First-principles data

HSE06 run on Ag2CdS2Se2Si [#5], ε_[010] = -0.8%, uniaxial finished: unit-cell parameter a = 13.15 Å, b-axis lattice constant = 5.645 Å, c-axis length = 5.715 Å, D_calc = 4.995 g/cm³, average distance from each atom to its closest neighbor = 2.333 Å, shortest Cd–neighbor distance in the first coordination shell = 2.590 Å
r²SCAN run on SrBaHf2O6 [P4/mmm] finished: unit-cell parameter a = 4.134 Å, c-axis length = 8.268 Å, D_calc = 7.965 g/cm³, average distance from each atom to its closest neighbor = 2.229 Å
r²SCAN run on HIMnO [#26], (010)-plane biaxial strain: -3% finished: unit-cell parameter a = 3.653 Å, b-axis lattice constant = 6.667 Å, c-axis length = 10.71 Å, D_calc = 5.064 g/cm³, average distance from each atom to its closest neighbor = 1.736 Å, shortest I–neighbor distance in the first coordination shell = 2.773 Å
r2SCAN+D3(BJ) run on C6H2Br2N2O [#19], P = 4 GPa finished: unit-cell parameter a = 3.674 Å, b-axis lattice constant = 6.288 Å, c-axis length = 26.31 Å, D_calc = 3.037 g/cm³, average distance from each atom to its closest neighbor = 1.337 Å, shortest N–neighbor distance in the first coordination shell = 1.314 Å; vs observed: C6H2Br2N2O (P212121): a = 4.098, b = 6.553, c = 26.857 Å (200 K, diffraction, on the paper's own axes)
PBEsol run on BDyPRu2 [#63], (001)-plane biaxial strain: -1.5% finished: unit-cell parameter a = 3.759 Å, b-axis lattice constant = 10.80 Å, c-axis length = 7.093 Å, D_calc = 9.373 g/cm³, average distance from each atom to its closest neighbor = 2.149 Å, shortest Ru–neighbor distance in the first coordination shell = 1.904 Å
r²SCAN run on Co4Ru5 [#139] finished: unit-cell parameter a = 7.711 Å, c-axis length = 3.662 Å, D_calc = 11.30 g/cm³, average distance from each atom to its closest neighbor = 2.538 Å, shortest Co–neighbor distance in the first coordination shell = 2.525 Å, maximum distance from Co to its first-shell neighbors = 2.593 Å
PBEsol run on MnFe4Al3 [P4/mmm], +1% uniaxial strain along [001] finished: unit-cell parameter a = 2.795 Å, c-axis length = 11.50 Å, D_calc = 6.640 g/cm³, average distance from each atom to its closest neighbor = 2.423 Å, shortest Fe–neighbor distance in the first coordination shell = 2.387 Å, maximum distance from Fe to its first-shell neighbors = 2.964 Å
r²SCAN run on Ag3CuS2 [I41/a] finished: unit-cell parameter a = 9.201 Å, c-axis length = 10.90 Å, D_calc = 6.498 g/cm³, average distance from each atom to its closest neighbor = 2.334 Å; vs observed: Ag3CuS2 (jalpaite, I41/amd): density = 6.82 g/cm³ (measured density)
r²SCAN run on O10YZr4 [#87] finished: unit-cell parameter a = 8.143 Å, c-axis length = 5.151 Å, D_calc = 5.967 g/cm³, average distance from each atom to its closest neighbor = 2.206 Å, shortest Zr–neighbor distance in the first coordination shell = 2.193 Å, maximum distance from Zr to its first-shell neighbors = 2.234 Å
r²SCAN run on HgPbS2 [#166], P = 1.5 GPa finished: unit-cell parameter a = 4.064 Å, c-axis length = 19.48 Å, D_calc = 8.440 g/cm³, average distance from each atom to its closest neighbor = 2.818 Å, avg. NN distance at the Hg site (6 neighbors) = 2.781 Å
rev-vdW-DF2 run on ordered ScAl0.5In0.5Te3 [#8] (remark: doubtful: the cells may differ in a second way, such as a distortion that only some of them made, so their differences needn't come from the stated change) finished: unit-cell parameter a = 20.25 Å, ∠(a, c) of the conventional cell = 97.31 degrees
PBEsol run on Ir4Fe [C2/m], at 8 GPa finished: unit-cell parameter a = 4.627 Å, b-axis lattice constant = 2.673 Å, c-axis length = 10.82 Å, D_calc = 20.68 g/cm³, average distance from each atom to its closest neighbor = 2.592 Å, avg. NN distance at the Fe site (12 neighbors) = 2.607 Å
HSE06 run on Ga2TeSe4 [I4/m], +1% uniaxial strain along [001] finished: unit-cell parameter a = 7.648 Å, c-axis length = 6.515 Å, D_calc = 5.080 g/cm³, average distance from each atom to its closest neighbor = 2.489 Å, shortest Ga–neighbor distance in the first coordination shell = 2.435 Å, maximum distance from Ga to its first-shell neighbors = 2.435 Å
HSE06 run on Ag2F2SeSr2Te [#99] finished: unit-cell parameter a = 4.262 Å, c-axis length = 9.524 Å, D_calc = 6.099 g/cm³, average distance from each atom to its closest neighbor = 2.662 Å
r²SCAN run on Co2W [#12] finished: unit-cell parameter a = 8.092 Å, b-axis lattice constant = 3.586 Å, c-axis length = 5.144 Å, D_calc = 14.06 g/cm³, average distance from each atom to its closest neighbor = 2.491 Å, ∠(a, c) of the conventional cell = 107.3 degrees
r²SCAN run on ordered In0.375Al0.625P0.125As0.875 [#160] finished: unit-cell parameter a = 4.104 Å, c-axis length = 80.78 Å, D_calc = 4.375 g/cm³, average distance from each atom to its closest neighbor = 2.487 Å
HSE06+D3 run on C14H10N4O4 [#2] finished: unit-cell parameter a = 3.743 Å, b-axis lattice constant = 7.562 Å, c-axis length = 12.27 Å, D_calc = 1.471 g/cm³, average distance from each atom to its closest neighbor = 1.137 Å, shortest N–neighbor distance in the first coordination shell = 1.154 Å; vs observed: a = 3.684, b = 7.582, c = 12.451 Å (single crystal, 298 K, single-crystal X-ray diffraction, on the paper's own axes)
r2SCAN+rVV10 run on Cl4MoOTl [#5], ε_[001] = +3%, uniaxial finished: unit-cell parameter a = 11.74 Å, b-axis lattice constant = 3.993 Å, c-axis length = 7.562 Å, D_calc = 4.591 g/cm³, average distance from each atom to its closest neighbor = 2.294 Å, shortest O–neighbor distance in the first coordination shell = 1.697 Å
PBEsol run on Cu2MnZn [#123] finished: unit-cell parameter a = 2.650 Å, c-axis length = 6.913 Å, D_calc = 8.465 g/cm³, average distance from each atom to its closest neighbor = 2.548 Å
PBEsol run on CoPd2 [#71] finished: unit-cell parameter a = 2.679 Å, b-axis lattice constant = 3.702 Å, c-axis length = 8.083 Å, D_calc = 11.26 g/cm³, average distance from each atom to its closest neighbor = 2.621 Å, shortest Co–neighbor distance in the first coordination shell = 2.632 Å
r²SCAN run on InPd5Zr4 [#123] finished: unit-cell parameter a = 3.356 Å, c-axis length = 16.44 Å, D_calc = 9.076 g/cm³, average distance from each atom to its closest neighbor = 2.860 Å, shortest Zr–neighbor distance in the first coordination shell = 2.816 Å, maximum distance from Zr to its first-shell neighbors = 3.356 Å
r²SCAN run on Al2AuGeSr [#107] finished: unit-cell parameter a = 4.298 Å, c-axis length = 11.29 Å, D_calc = 6.544 g/cm³, average distance from each atom to its closest neighbor = 2.708 Å, shortest Al–neighbor distance in the first coordination shell = 2.543 Å, maximum distance from Al to its first-shell neighbors = 3.039 Å
PBEsol run on ordered Mg0.25Cd0.25Zn0.5O [#121] finished: unit-cell parameter a = 4.705 Å, c-axis length = 9.232 Å, D_calc = 5.387 g/cm³, average distance from each atom to its closest neighbor = 1.996 Å
r²SCAN run on AlCu2FeO4 [#164] (remark: doubtful: the run may have ended in a false, metastable or unconverged electronic or spin state) finished: unit-cell parameter a = 2.862 Å, c-axis length = 11.32 Å, D_calc = 5.665 g/cm³, average distance from each atom to its closest neighbor = 1.867 Å
r²SCAN run on Nb7Sn [#139], (110)-plane biaxial strain: -1.2% finished: unit-cell parameter a = 4.699 Å, c-axis length = 13.27 Å, D_calc = 8.720 g/cm³, average distance from each atom to its closest neighbor = 2.842 Å, shortest Nb–neighbor distance in the first coordination shell = 2.814 Å, maximum distance from Nb to its first-shell neighbors = 3.494 Å
r²SCAN run on Ni3AgCuGa3 [Pmm2], +0.75% biaxial strain in the (100) plane finished: unit-cell parameter a = 2.713 Å, b-axis lattice constant = 7.418 Å, c-axis length = 5.203 Å, D_calc = 8.829 g/cm³, average distance from each atom to its closest neighbor = 2.462 Å, shortest Ga–neighbor distance in the first coordination shell = 2.436 Å
r2SCAN+D3(BJ) run on ditungsten trinitride [#194], P = 6 GPa finished: unit-cell parameter a = 2.872 Å, c-axis length = 14.83 Å, D_calc = 12.85 g/cm³, average distance from each atom to its closest neighbor = 2.036 Å, shortest W–neighbor distance in the first coordination shell = 1.995 Å, maximum distance from W to its first-shell neighbors = 2.203 Å; vs observed: W2N3 (P63/mmc) at ambient pressure: a = 2.89, c = 15.286 Å
r2SCAN+rVV10 run on Ge2O6Sn3Zn [#99], P = 0.5 GPa finished: unit-cell parameter a = 3.734 Å, c-axis length = 13.29 Å, D_calc = 5.939 g/cm³, average distance from each atom to its closest neighbor = 2.088 Å, shortest Ge–neighbor distance in the first coordination shell = 2.088 Å, maximum distance from Ge to its first-shell neighbors = 2.095 Å
HSE06+D3 run on C2N4O4Te3 [C2/c], +3% uniaxial strain along [100] finished: unit-cell parameter a = 14.77 Å, b-axis lattice constant = 9.118 Å, c-axis length = 9.252 Å, D_calc = 3.506 g/cm³, average distance from each atom to its closest neighbor = 1.506 Å, shortest N–neighbor distance in the first coordination shell = 1.226 Å
r2SCAN+rVV10 run on ordered GeSe0.25Te0.75 [#6] finished: unit-cell parameter a = 4.317 Å, b-axis lattice constant = 4.108 Å, c-axis length = 11.93 Å, D_calc = 5.919 g/cm³, average distance from each atom to its closest neighbor = 2.736 Å, ∠(a, c) of the conventional cell = 93.89 degrees
r²SCAN run on ordered Cu2Cd0.5Hg0.5SnTe4 [#38], P = 4 GPa finished: unit-cell parameter a = 8.651 Å, b-axis lattice constant = 8.643 Å, c-axis length = 12.09 Å, D_calc = 6.708 g/cm³, average distance from each atom to its closest neighbor = 2.582 Å, shortest Cu–neighbor distance in the first coordination shell = 2.519 Å
r²SCAN run on ZrVMo2N4 [P3m1] finished: unit-cell parameter a = 2.886 Å, c-axis length = 11.31 Å, D_calc = 7.940 g/cm³, average distance from each atom to its closest neighbor = 2.145 Å